We ran PBEsol on Mn2GeSe4 (I-42m) (-0.8% uniaxial strain along [001]) and found that its computed E$_g$ (direct) is 1.189 eV.
We ran vdW-DF2 on Fe4CoNi15 (P4/mmm) (at 12 GPa) and found that its net magnetization is 1.1 μB per atom.
When CaSbO$_3$ (R$\bar{3}$) (+1.5% shear deformation between [11$\bar{2}$0] and [0001]) is calculated with PBE0, the computed bandgap energy is 3.2 eV.
We ran HSE06 on ilmenite-type SnCaO$_3$ and found that its a is 5.500 Å, its lattice parameter c is 15.36 Å, its mass density is 5.120 g/cm³, its mean nearest-neighbour distance is 2.101 Å, its minimum distance from Ca to its nearest neighbors is 2.295 Å and its largest Ca–ligand distance in the first coordination shell is 2.470 Å. Experiment gives it a = 5.487, c = 15.287 Å (diffraction). Experiment gives SnCaO3 (perovskite type, Pnma) a density of 5.572 g/cm³ (X-ray cell volume).
When AuCs$_5$As$_2$ (R$\bar{3}$m) is calculated with MACE-MPA-0 (machine-learned potential), the modulus of rigidity (Hill average) is 6.12 GPa, the Hill-averaged Young's modulus is 16.32 GPa, the elastic stiffness c11 is 29.28 GPa, the elastic stiffness c12 is 13.43 GPa, the elastic stiffness c13 is 6.72 GPa and the elastic stiffness c33 is 34.92 GPa.
We ran r²SCAN on SnCd3SeTe3 (R3m) and found that its ΔE$_f$ is -0.4 eV atom⁻¹.
When FeO$_4$ (I$\bar{4}$2m) is calculated with HSE06+D3, the computed E$_g$ (direct) is 2.231 eV, the modulus of rigidity (Hill average) is 3.54 GPa, the Hill-averaged Young's modulus is 8.61 GPa, the elastic stiffness c11 is 11.97 GPa, the elastic stiffness c12 is -1.69 GPa and the elastic stiffness c13 is 3.39 GPa.
When AuTlCl4 (C2/m) is calculated with LDA (remark: doubtful), the m$_h$* (harmonic average over directions) is 1.544 m₀.
We ran SevenNet-0 (machine-learned potential) on CaVS3 (Cmc21) and found that its wavenumber of the lowest-lying optical phonon at the Brillouin zone centre (negative if imaginary) is -89.47 1/cm.
When ZnCN$_2$ (P6$_3$/mmc) is calculated with LDA (remark: doubtful), the m$_h$* (harmonic average over directions) is 1.043 m₀.
When ordered Mg$_{0.5}$Zn$_{0.5}$S$_{0.5}$Se$_{0.5}$ (R3m) (ε$_{biax}$ = -2% in the (10$\bar{1}$0) plane) is calculated with PBEsol, the strain energy per atom is 5.604 meV/atom and the mean biaxial stress (tension positive) is -1.947 GPa.
We ran HSEsol on CaMg5Se6 (C2/m) and found that its computed E$_g$ (direct) is 3.314 eV and its m$_h$* (harmonic average over directions) is 0.372 m₀.
When C$_2$H$_3$P (Cmc2$_1$) is calculated with vdW-DF-C09, the V/N is 12 A^3/atom.
We ran r²SCAN on LiZrPdTl (P-43m) and found that its V/N is 18 A^3/atom.
When ordered ZnS$_{0.75}$Te$_{0.125}$Se$_{0.125}$ (Pm) is calculated with Stillinger-Weber (force field), the modulus of rigidity (Hill average) is 31.83 GPa, the Hill-averaged Young's modulus is 85.41 GPa, the Poisson's ratio ν$_H$ in the Hill approximation is 0.342, the polycrystalline longitudinal sound velocity is 5.435 km/s, the transverse sound velocity v$_t$ of the polycrystalline aggregate is 2.666 km/s and the Θ$_D$ (elastic) is 321.2 K.
When β-SnCsBr$_3$ is calculated with r²SCAN, the V/N is 39 A^3/atom.
When Ni2Cu2Al3 (I4mm) (-1.2% biaxial strain in the (001) plane) is calculated with r²SCAN, the DOS within ~0.2 eV of E$_F$ is 0.319 states/eV per atom, the strain energy per atom is 1.291 meV/atom and the mean biaxial stress (tension positive) is -1.400 GPa.
When Y6As5S (C2/m) is calculated with PBEsol, the DOS within ~0.4 eV of E$_F$ is 0.167 states/eV per atom.
When Sr2SiS4 (P21/m) is calculated with r²SCAN, the conduction-band effective mass is 0.93 m₀.
When AgScSe$_2$ (C2/m) is calculated with SevenNet-l3i5+D3(BJ) (machine-learned potential) (remark: without LO-TO splitting), the maximum zone-center phonon frequency (no LO-TO splitting) is 262 1/cm.
When Cu$_2$PtMn (P4/mmm) (under 2.5 GPa pressure) is calculated with SevenNet-0 (machine-learned potential), the V/N is 13 A^3/atom.
When Ru$_3$As (Pm$\bar{3}$n) is calculated with HSE06, the computed bandgap energy is 0.0 eV.
We ran QSGW on Ba2BiSbO6 (R-3) and found that its computed E$_g$ (direct) is 4.970 eV and its median optical excitation energy is 9.799 eV.
We ran PBEsol+DMFT on SnNiFe$_2$ (P4/mmm) (same cell size and shape as Ir$_2$NiSn) and found that its largest local d moment surviving at long times in the paramagnet is 2.242 μB and its instantaneous d-shell moment (maximum over sites) is 2.542 μB.
When C$_4$H$_5$NO$_4$Te (P$\bar{1}$) is calculated with HSE06+D3(BJ) (remark: doubtful: it relaxed to a cell whose proportions differ from the given one's by over 8%), the ΔE$_f$ is -0.3 eV atom⁻¹.
We ran PBEsol on H$_8$NC$_3$Cl (P2$_1$/c) (+2.4% [010] uniaxial strain) and found that its static dielectric constant is 4.
We ran GFN1-xTB (tight binding) on Ti3HfC4 (Cmmm) and found that its incompressibility is 233 GPa.
When ScTe$_2$ (Immm) is calculated with MS-B86bl (remark: doubtful: it includes the strain energy of another functional's geometry), the ΔE$_f$ is -1.0 eV atom⁻¹.
When Ni2SiO4 (Fd-3m) (at 20 GPa) is calculated with r²SCAN, the computed bandgap energy is 2.3 eV.
We ran HSE06 on triclinic RbSO4F (P-1) and found that its computed bandgap energy is 4.9 eV.
We ran LDA on LaAsO$_3$ (R3m) (remark: doubtful: it relaxed to a cell whose proportions differ from the given one's by over 8%) and found that its static dielectric constant is 8.
When Mo$_4$Ta$_3$ (R3m) is calculated with r²SCAN, the a is 4.528 Å, the lattice parameter c is 19.59 Å, the mass density is 13.27 g/cm³ and the mean nearest-neighbour distance is 2.741 Å.